Computed values

We ran PBEsol ΔSCF, scaled to measurement on BaGd2PtO5 (space group P4/mbm) and found that its estimated position of the lowest-energy 4f–5d absorption of trivalent cerium is 2.62 eV. We ran r2SCAN+U ΔSCF, scaled to measurement on SrLu2O4 (space group Pnma) and found that its estimated position of the lowest-energy 4f–5d absorption of trivalent cerium is 2.63 eV. When Gd(CN2)F (space group Cmcm) is calculated with PBEsol ΔSCF, scaled to measurement, the estimated position of the lowest-energy 4f–5d absorption of trivalent cerium is 3.71 eV. We ran PBEsol ΔSCF, scaled to measurement on BaLaGa3O7 (space group Cmm2) and found that its estimated position of the lowest-energy 4f–5d absorption of trivalent cerium is 3.59 eV. When La2SF4 (space group R-3m) is calculated with r2SCAN+U ΔSCF, scaled to measurement, the estimated position of the lowest-energy 4f–5d absorption of trivalent cerium is 4.56 eV. We ran r2SCAN+U ΔSCF, scaled to measurement on pseudowollastonite-type SrGeO3 and found that its estimated position of the lowest-energy 4f–5d absorption of trivalent cerium is 3.71 eV. We ran PBEsol ΔSCF, scaled to measurement on Gd2Hf2O7 (space group Fd-3m) and found that its estimated position of the lowest-energy 4f–5d absorption of trivalent cerium is 3.54 eV. When La2Zr2O7 (space group Fd-3m) is calculated with PBEsol ΔSCF, scaled to measurement, the estimated position of the lowest-energy 4f–5d absorption of trivalent cerium is 3.50 eV.